* orthorhombic Hf2Si4VW [Pmmm]: PBE density of states within about 0.2 eV of the Fermi level 0.713 states/eV per atom
* orthorhombic HfSe4Zr [Cmmm], same cell size and shape as HfVSe4: r2SCAN density of states within about 0.2 eV of the Fermi level 0.070 states/eV per atom
* Ge3C [P3m1]: vdW-DF-C09 density of states within about 0.2 eV of the Fermi level 0.187 states/eV per atom, mean Fermi velocity 4.363 10⁵ m/s, shear modulus (Hill average) 47.96 GPa, Young's modulus (Hill average) 121.2 GPa, elastic constant C11 135.6 GPa, elastic constant C12 59.02 GPa
* hexagonal Sn2Sr [P6/mmm]: LDA density of states within about 0.2 eV of the Fermi level 0.465 states/eV per atom, elastic constant C11 46.28 GPa, elastic constant C12 62.97 GPa, elastic constant C13 26.28 GPa, elastic constant C33 31.01 GPa, elastic constant C44 17.06 GPa
* Sn2CSi [R3m], +0.5% biaxial strain in the (0001) plane: PBE density of states within about 0.2 eV of the Fermi level 0.200 states/eV per atom, mean Fermi velocity 3.765 10⁵ m/s, energy relative to the unstrained cell 0.343 meV/atom, mean in-plane stress, positive in tension 0.716 GPa
* HfSi2 [P6/mmm]: LDA density of states within about 0.2 eV of the Fermi level 0.513 states/eV per atom, mean Fermi velocity 7.793 10⁵ m/s
* Cu3GeO4 [Cm]: rVV10 density of states within about 0.2 eV of the Fermi level 0.703 states/eV per atom, spin polarisation near the Fermi level -3.42 %, largest spin moment on one atom 0.384 μB
* cubic NiTi2 [Fm-3m]: PBE density of states within about 0.2 eV of the Fermi level 1.825 states/eV per atom, mean Fermi velocity 2.060 10⁵ m/s
* cubic AlGaO3 [Pm-3m]: PBEsol density of states within about 0.2 eV of the Fermi level 0.429 states/eV per atom
* monoclinic Cu7In3 [C2], ε_[010] = +2%, uniaxial: rSCAN density of states within about 0.2 eV of the Fermi level 0.260 states/eV per atom
* trigonal PtTe2 [P-3m1], under biaxial strain of -1.5% in the (10-10) plane: PBE density of states within about 0.2 eV of the Fermi level 0.416 states/eV per atom, mean Fermi velocity 5.450 10⁵ m/s, energy relative to the unstrained cell 3.405 meV/atom, mean in-plane stress, positive in tension -1.402 GPa
* hexagonal Na2PbSn [P6_3/mmc]: optB86b-vdW (remark: doubtful) density of states within about 0.2 eV of the Fermi level 0.377 states/eV per atom
* CuAuSn8 [C222]: r2SCAN (remark: doubtful) density of states within about 0.2 eV of the Fermi level 0.415 states/eV per atom
* tetragonal CoMnPd3Pt3 [P-4m2], ε_[001] = -2.4%, uniaxial: PBEsol density of states within about 0.2 eV of the Fermi level 1.338 states/eV per atom, spin polarisation near the Fermi level -35.68 %, largest spin moment on one atom 3.954 μB
* trigonal NbSSe [P-3m1]: r2SCAN density of states within about 0.2 eV of the Fermi level 0.852 states/eV per atom
* HfCo2PdSi4 [Pm], -0.75% biaxial strain in the (010) plane: PBE density of states within about 0.2 eV of the Fermi level 0.464 states/eV per atom, energy relative to the unstrained cell 1.236 meV/atom, mean in-plane stress, positive in tension -1.710 GPa
* rhombohedral Cu3Ni3Sn2 [R-3m]: LDA (VWN) density of states within about 0.2 eV of the Fermi level 0.434 states/eV per atom
* YPtZn [I4mm], +1.5% shear strain between [001] and [100]: PBEsol density of states within about 0.2 eV of the Fermi level 0.447 states/eV per atom, mean Fermi velocity 5.199 10⁵ m/s, energy relative to the unstrained cell 0.395 meV/atom, shear stress 0.463 GPa
* hexagonal I2P2SbTa [P-6m2], pressurized to 1 GPa: PBE+D3(BJ) density of states within about 0.2 eV of the Fermi level 0.423 states/eV per atom
* orthorhombic MoO5Si [Amm2]: LDA density of states within about 0.2 eV of the Fermi level 0.167 states/eV per atom
* trigonal S6SnTaTi [P3m1], pressurized to 4 GPa: r2SCAN density of states within about 0.2 eV of the Fermi level 0.244 states/eV per atom
* WC-type NNb [P-6m2]: LDA density of states within about 0.2 eV of the Fermi level 0.123 states/eV per atom, shear modulus (Hill average) 235.4 GPa, Young's modulus (Hill average) 578.0 GPa, elastic constant C11 625.0 GPa, elastic constant C12 235.3 GPa, elastic constant C13 158.3 GPa; vs expt.: NNb (hexagonal epsilon-NNb, P63/mmc): shear modulus 200.5 GPa (ceramic, 300 K, ultrasonic interferometry); NNb (hexagonal): Young's modulus 480 GPa
* Ag2In2Sb [Cm]: AM05 density of states within about 0.2 eV of the Fermi level 0.367 states/eV per atom
* hexagonal CNb [P-6m2], same cell size and shape as NbN: TPSS density of states within about 0.2 eV of the Fermi level 0.746 states/eV per atom, mean Fermi velocity 4.045 10⁵ m/s
* trigonal HfN3TiV [P3m1], under biaxial strain of +1.6% in the (10-10) plane: PBEsol density of states within about 0.2 eV of the Fermi level 0.493 states/eV per atom, energy relative to the unstrained cell 8.479 meV/atom, mean in-plane stress, positive in tension 8.703 GPa
* MgNb3 [Pm-3n]: LDA density of states within about 0.2 eV of the Fermi level 1.508 states/eV per atom
* tetragonal K2MoO6Zr [P4/mmm], pressurized to 8 GPa: r2SCAN density of states within about 0.2 eV of the Fermi level 0.108 states/eV per atom
* Ni2SSe [P-6m2]: r2SCAN+rVV10 density of states within about 0.2 eV of the Fermi level 0.630 states/eV per atom, shear modulus (Hill average) 14.29 GPa, Young's modulus (Hill average) 41.46 GPa, elastic constant C11 181.1 GPa, elastic constant C12 139.6 GPa, elastic constant C13 105.8 GPa
* trigonal In3Ni2 [P-3m1], +1.5% equibiaxial strain in (11-20), other strain components zero: LDA density of states within about 0.2 eV of the Fermi level 0.327 states/eV per atom, mean in-plane stress, positive in tension 3.902 GPa
* orthorhombic BiSbSeTe2 [Imm2], +2.25% [100] uniaxial strain, lateral dimensions fixed: PBE density of states within about 0.2 eV of the Fermi level 0.649 states/eV per atom, energy relative to the unstrained cell 2.639 meV/atom, uniaxial stress, positive in tension 1.280 GPa
* FePt [R-3m]: PBE density of states within about 0.2 eV of the Fermi level 0.813 states/eV per atom, mean Fermi velocity 4.254 10⁵ m/s, spin polarisation near the Fermi level -54.92 %, largest spin moment on one atom 2.890 μB; vs expt.: FePt (chemically ordered): ordered moment 2.8 μB (for Fe, neutron diffraction)
* cubic P2Sn3 [Pn-3m]: LDA density of states within about 0.2 eV of the Fermi level 0.349 states/eV per atom